Task: estimate the PET-OMat-S (machine-learned potential) result for Pt3SSe7V in P3m1 (remark: doubtful: it includes the strain energy of another functional's geometry).
Answer: enthalpy of formation -0.43 eV per atom

Task: estimate the PBEsol result for Ga2MnPt4Re in R-3m.
Answer: enthalpy of formation -0.13 eV per atom

Q: What does PBE+SOC give for HfTaSi4 in F222 (remark: doubtful: it includes the strain energy of another functional's geometry)?
A: The enthalpy of formation is -0.47 eV per atom.

Q: What does PET-OMAD-S (machine-learned potential) give for AuBa2SbSe4 in Pmmm?
A: The enthalpy of formation is -0.86 eV per atom.

Task: estimate the PBE+D3 result for C7GeSi4 in P-6 (remark: doubtful: it includes the strain energy of another functional's geometry).
Answer: enthalpy of formation 0.42 eV per atom

Q: What does PBE give for C4Ti3Zr3 in P3m1 (remark: doubtful: it includes the strain energy of another functional's geometry)?
A: The enthalpy of formation is -0.68 eV per atom.

Task: estimate the PBEsol result for ScInN2 in R-3m.
Answer: enthalpy of formation -0.91 eV per atom

Q: What does LAK give for TiWO5 in Amm2 (remark: doubtful: it includes the strain energy of another functional's geometry)?
A: The enthalpy of formation is -2.69 eV per atom.

Q: What does PBE give for C2Mg2O3S3 in C2?
A: The enthalpy of formation is -1.09 eV per atom.

Q: What does SevenNet-0 (machine-learned potential) give for Ga2InN3 in C2/m?
A: The enthalpy of formation is 0.07 eV per atom.

Experiment gives HfO4Ti (orthorhombic alpha-PbO2 type, disordered, Pbcn) a formation enthalpy of -2034 kJ/mol, or -3.513 eV/atom (powder, 298 K, oxide-melt solution calorimetry with tabulated oxide enthalpies).
Task: estimate the PBE result for HfO4Ti in I-4m2 (remark: doubtful: it includes the strain energy of another functional's geometry).
Answer: enthalpy of formation -3.26 eV per atom

Q: What does optB86b-vdW give for HfZr2O6 in P-3m1 (remark: doubtful: it includes the strain energy of another functional's geometry)?
A: The enthalpy of formation is -3.69 eV per atom.

Task: estimate the SevenNet-l3i5 (machine-learned potential) result for Ti6GaSn in P-6m2.
Answer: enthalpy of formation -0.35 eV per atom

Q: What does PBE give for MgO6Zn5 in Cm?
A: The enthalpy of formation is -1.62 eV per atom.

Q: What does PBEsol give for HfO6Ta2 in I4/mmm?
A: The enthalpy of formation is -2.81 eV per atom.

Task: estimate the r2SCAN result for CuS2Zn in P-4m2.
Answer: enthalpy of formation -0.59 eV per atom

Q: What does rev-vdW-DF2 give for BeSiP2 in P-6m2?
A: The enthalpy of formation is 0.39 eV per atom.

Q: What does PBE give for PdPtTe2 in P-3m1?
A: The enthalpy of formation is -0.29 eV per atom.

Q: What does LDA give for Ir2NbO8Rh in Imm2?
A: The enthalpy of formation is -1.74 eV per atom.

Q: What does PET-OMat-S (machine-learned potential) give for FeMnNi2 in P4/mmm?
A: The enthalpy of formation is -0.03 eV per atom.

Task: estimate the r2SCAN result for AgBrSeSr in P4/nmm (remark: doubtful: it includes the strain energy of another functional's geometry).
Answer: enthalpy of formation -1.44 eV per atom

Q: What does LDA give for a sheet of Pb2SnGeS4?
A: The enthalpy of formation is -0.45 eV per atom.

Q: What does PBEsol give for TiIrNi2Si4 in Pm?
A: The enthalpy of formation is -0.54 eV per atom.

Q: What does r2SCAN give for BiSbTe4 in C2/m?
A: The enthalpy of formation is -0.06 eV per atom.